Computed values

r²SCAN gives FeC3 in Immm a volume per atom of 9 Å³ per atom. r²SCAN predicts that cubic Cr₂Be₃Si in P4₃32, No. 212 has a volume per atom of 10 Å³ per atom. HSE06 predicts that orthorhombic Lu₂TiO₅ in Cmcm, No. 63 has a volume per atom of 14 Å³ per atom. HSE06 predicts that rhombohedral Si₂(CN₂)₃ in R3̄c, No. 167 has a volume per atom of 26 Å³ per atom. r²SCAN predicts that cubic Fe₃Co₃Si₂ in Pn3̄m, No. 224 has a volume per atom of 11 Å³ per atom. HSE06 predicts that La4W6O23F in P-1 has a volume per atom of 15 Å³ per atom. r²SCAN predicts that cubic Re₂₅Ga₄ in I4̄3m, No. 217 has a volume per atom of 15 Å³ per atom. r2SCAN+rVV10 predicts that triclinic Ca₈(OH)₁₄Te·H₂O in P1, No. 1 has a volume per atom of 12 Å³ per atom. r²SCAN predicts that orthorhombic Ba₃PtN in Cmcm, No. 63 has a volume per atom of 31 Å³ per atom. r2SCAN+rVV10 gives monoclinic Sr₂CaWO₆ in P2₁/c, No. 14 a volume per atom of 14 Å³ per atom. In the lab, it shows a volume of 13.84 Å³/atom (293 K, diffraction). r2SCANh gives TlSr16Bi8Sc6RhO48 in P-1 a volume per atom of 14 Å³ per atom. r2SCAN+U predicts that rhombohedral Cr₃MoO₆ in R3, No. 146 has a volume per atom of 10 Å³ per atom. r²SCAN gives Heusler Ni₂HfGa a volume per atom of 14 Å³ per atom. Experimentally, it has a volume of 13.81 Å³/atom (diffraction). r²SCAN predicts that monoclinic Sc₇Hf₁₂ZrMo₄N₂₄ in C2, No. 5 has a volume per atom of 11 Å³ per atom. r²SCAN predicts that rhombohedral CoRuPd in R3̄m, No. 166 has a volume per atom of 13 Å³ per atom. HSE06 predicts that monoclinic cadmium metagermanate (CdGeO₃) in C2/c, No. 15 has a volume per atom of 13 Å³ per atom. Measurements on CdGeO3 (C2/c) find a volume of 13.41 Å³/atom (diffraction).